Calculated properties

formula & symmetry & system & method & remark & result & experiment \\
\hline
cubic InSnBi (110) & F$\bar{4}$3m & 5.2 Å film & LDA & doubtful: it includes the strain energy of another functional's geometry & surface energy γ 0.43 J/m2 & - \\
triclinic In$_5$AlPSb$_5$ & P1 & - & HSE06 & - & calculated largest E$_g$ near the Fermi energy 0.448 eV; calculated HOMO-LUMO energy gap ΔE$_{HL}$ 0.448 eV & - \\
monoclinic Nb$_3$VB$_4$ & Cm & - & AM05 & - & calculated energy band gap 0.00 eV & - \\
tetragonal Ni$_3$In & I4/mmm & - & HSE06 & doubtful: it includes the strain energy of another functional's geometry & ΔH$_f$ -0.03 eV atom⁻¹ & Ni3In (P63/mmc): formation enthalpy -47.1 kJ/mol (at 298 K) \\
rhombohedral CsO$_3$Br (11$\bar{2}$0) & R3m & 12.9 Å film & HSE06 & - & surface energy γ 0.14 J/m2 & - \\
monoclinic Mg$_2$Y$_3$Au$_3$Zn & Cm & - & HSE06 & - & density of states N(E) averaged over approximately E$_F$ ± 0.4 eV 0.607 states/eV per atom & - \\
tetragonal VNbW$_2$O$_{10}$ & P4mm & neutral W$_{i}$, 28-atom cell & HSE06 & - & calculated HOMO-LUMO energy gap ΔE$_{HL}$ 0.755 eV; total spin moment per cell 2 μB; max. atomic spin moment m$_s$ 0.757 μB & - \\
orthorhombic ScInMnSe$_3$ & Cmcm & Pb$_{In}$, 1 in 6 & r2SCAN & not the ground state & substitution energy E$_{sub}$ 0.35 eV & - \\
orthorhombic HfTi$_2$O (100) & Cmmm & 9.2 Å film & SCAN+rVV10 & - & work function 4.13 eV & - \\
tetragonal Y$_2$ZrP$_3$ & I4/mmm & - & HSE06 & - & calculated energy band gap 0.00 eV & - \\
triclinic Sc$_{15}$Mo$_3$N$_{16}$F$_2$ & P$\bar{1}$ & close pair & LDA & - & density of states N(E) averaged over approximately E$_F$ ± 0.4 eV 0.294 states/eV per atom & - \\
HfTiV$_2$Se$_8$ & - & neutral v$_{Se}$ (next to 2 Hf and 1 V) in a sheet, 36-atom cell & HISS & - & max. atomic spin moment m$_s$ 1.775 μB & - \\
alpha-quartz GeO$_2$ (10$\bar{1}$1) & P3$_1$21 & 13.8 Å film & r2SCAN & - & surface energy γ 1.53 J/m2 & - \\
monoclinic TiMo$_3$Te$_8$ & Cm & - & HSE06 & - & density of states N(E) averaged over approximately E$_F$ ± 0.4 eV 0.311 states/eV per atom & - \\
monoclinic BiSb$_3$Se$_4$Te$_2$ & Cm & S$_{Se}$ (site 2 of 4), 1 in 12 & rVV10 & - & substitution energy E$_{sub}$ -0.07 eV & - \\
W2SnTeS3Se2 & - & sheet & PBEsol & doubtful & work function 4.79 eV & - \\